Calculations on cesium hexachlororhenate (Fm-3m) with SevenNet-l3i5 (machine-learned potential) yield a shear modulus (Hill average) of 3.31 GPa, a Young's modulus (Hill average) of 8.80 GPa, an elastic constant C11 of 11.67 GPa, an elastic constant C12 of 7.04 GPa, an elastic constant C44 of 4.21 GPa and a Poisson's ratio (Hill average) of 0.329.

Calculations on YSc2In3N6 (Cm) with DFT-r2SCAN yield a mean electron mass of 0.17 electron masses.

Calculations on YScAlN3 (Imm2) (-3% biaxial strain in the (010) plane, other dimensions held) with DFT-PBEsol yield an energy relative to the unstrained cell of 36.79 meV/atom and a mean in-plane stress, positive in tension of -18.46 GPa.

Calculations on BeMgO2 (P3m1) with DFT-PBEsol (remark: doubtful: it includes the strain energy of another functional's geometry) yield an energy of formation of -2.53 eV per atom.

Calculations on aluminum niobate (P-4m2) with HSE06@PBE yield a calculated band gap of 4.33 eV.

Calculations on MgCu3O4 (Pm) with SevenNet-l3i5 (machine-learned potential) (remark: without LO-TO splitting) yield a top optical phonon of 523 cm⁻¹.

Calculations on TaPtSe4 (P2/m) with DFT-PBEsol yield a density of states within about 0.2 eV of the Fermi level of 0.562 states/eV per atom.

Calculations on tin monoxide (Pmn2_1) (-0.5% uniaxial strain along [001]) with PET-OMat-S+D3(BJ) (machine-learned potential) (remark: without LO-TO splitting) yield a top optical phonon of 464 cm⁻¹.

Calculations on AlBN2 (Pmm2) (at 3 GPa) with DFT (LDA) (remark: doubtful) yield a hole mass (harmonic mean over directions) of 1.079 m_e.

Calculations on CdZnSe2 (P3m1) with Stillinger-Weber (force field) yield a volume of 25.1 Å³ per atom.

Calculations on CsKCl2 (R-3m) (at 4 GPa) with DFT-PBEsol (remark: without LO-TO splitting) yield a top optical phonon of 181 cm⁻¹.

With DFT-PBEsol, we obtain for CdHg4ZnTe6 (Cm) a volume of 33.2 Å³ per atom.

In the lab, unstrained SrTiO3 (I4/mcm) shows a volume of 11.84 Å³/atom (diffraction). With DFT (LDA), we obtain for antiferrodistortive strontium titanate (+1% uniaxial strain along [001]) a volume of 11.6 Å³ per atom.

With DFT-r2SCAN, we obtain for Ge3HfO8 (C2/m) a mean electron mass of 0.31 electron masses.

Calculations on GaVC2 (P3m1) (+4.5% uniaxial strain along [0001]) with DFT-PBEsol yield a volume of 11.8 Å³ per atom.

With DFT-PBEsol, we obtain for SiSn (P3m1) (+1% biaxial strain in the (11-20) plane) a calculated band gap of 0.00 eV.

With DFT-PBE, we obtain for MoOs2Al (Fm-3m) a volume of 14.4 Å³ per atom.

With DFT-HSE06, we obtain for a sheet of WSSe (remark: doubtful: the step to a band edge, which was taken from another method's bands, may not hold here) an ionization potential of 6.20 eV.

With DFT-PBE, we obtain for CsLiClBr (R3m) (at 1 GPa) (remark: doubtful) a hole mass (harmonic mean over directions) of 1.350 m_e.

With DFT-PBE, we obtain for NiCo2SiGe (P-6m2) (+1.5% biaxial strain in the (0001) plane) a volume of 12.7 Å³ per atom.

Calculations on Au3NiCu4Sn4 (Amm2) with revPBE yield a calculated band gap of 0.00 eV.

With DFT-r2SCAN, we obtain for K2PbCuBr6 (Fm-3m) a volume of 32.5 Å³ per atom.

Experimentally, unstrained Mo3InTe3 (P63/m) has c = 4.581 Å. Calculations on Mo3InTe3 (P6_3/m) (+1% uniaxial strain along [11-20]) with DFT-PBE yield a lattice constant c of 4.602 Å, a density of 7.006 g/cm³, a mean distance to the nearest neighbour of 2.868 Å, a shortest distance from Mo to its first shell of neighbours of 2.653 Å, a longest distance from Mo to its first shell of neighbours of 2.889 Å and a mean transverse strain of -0.229 %.

Calculations on Ta2Nb3N5 (R-3m) (at 20 GPa) with DFT-PBE yield a lattice constant a of 3.071 Å, a lattice constant c of 37.52 Å, a density of 11.55 g/cm³, a mean distance to the nearest neighbour of 2.161 Å, a shortest distance from Nb to its first shell of neighbours of 2.174 Å and a longest distance from Nb to its first shell of neighbours of 2.191 Å.

Calculations on AlCu (R-3m) with DFT-r2SCAN yield a density of states within about 0.2 eV of the Fermi level of 0.310 states/eV per atom and a mean Fermi velocity of 9.450 10⁵ m/s.

Calculations on ScInO3 (R3c) (-1.5% biaxial strain in the (0001) plane) with DFT-PBE yield a strain normal to the (0001) plane of 1.472 %.

With PET-MAD-S 1.6 (machine-learned potential), we obtain for Hf4ZrCN4 (R3m) (+2% biaxial strain in the (0001) plane) an energy relative to the unstrained cell of 11.48 meV/atom and a mean in-plane stress, positive in tension of 7.648 GPa.

With DFT-PBE, we obtain for Al4P3As (Amm2) a longitudinal speed of sound in a polycrystal of 7.219 km/s, a transverse speed of sound in a polycrystal of 4.117 km/s and an elastic Debye temperature of 489.9 K.

With DFT-PBE, we obtain for InBNP (P3m1) a volume of 14.1 Å³ per atom.

Measurements on LiZnPS4 (I-4) at ambient pressure find a = 5.738, c = 8.914 Å (diffraction). With DFT-PBE, we obtain for lithium zinc thiophosphate (I-4) (at 2 GPa) a lattice constant a of 5.682 Å, a lattice constant c of 8.972 Å, a density of 2.655 g/cm³, a mean distance to the nearest neighbour of 2.146 Å, a shortest distance from S to its first shell of neighbours of 2.059 Å and a longest distance from S to its first shell of neighbours of 2.059 Å.

Calculations on TiMo3Al2C2 (P3m1) with MACE-MPA-0 (machine-learned potential) yield a lowest optical phonon at the zone centre (negative if imaginary) of 76.21 cm⁻¹.

With DFT-PBEsol, we obtain for Sc3Y2N5 (I4/mmm) a lowest optical phonon at the zone centre (negative if imaginary) of -49.43 cm⁻¹.